Computed values

C49 TiSi2 (space group Cmcm); LDA; average volume per atom 13.6 Å³ per atom [experimental value: TiSi2 (Fddd): volume = 14.14 Å³/atom (diffraction)]
YCa2SbO6 (space group R3); PBEsol; total (electronic + ionic) dielectric constant 14.4
FrBiF6 (space group R-3); rVV10; ΔHf -2.30 eV atom⁻¹
ordered Cd0.6Mg0.4S (space group R3m, no. 160); r2SCAN; calculated direct gap Eg,dir 2.028 eV
intermetallic Zn5Cu4 (space group I4/mmm, no. 139); r2SCAN; wavenumber of the lowest-lying optical phonon at the Brillouin zone centre (negative if imaginary) 90.65 1/cm
lanthanum thallium selenide LaTlSe2 (space group P6_3/mmc, no. 194); DD-RSH-CAM; calculated energy band gap 2.36 eV
r-BN (space group R3m, no. 160); LDA; wavenumber of the lowest-lying optical phonon at the Brillouin zone centre (negative if imaginary) 724.0 1/cm
Br2CaO4 (space group Ccce, no. 68); PBEsol+D3(BJ) (remark: doubtful: it relaxed to a cell whose proportions differ from the given one's by over 8%); ΔHf -1.17 eV atom⁻¹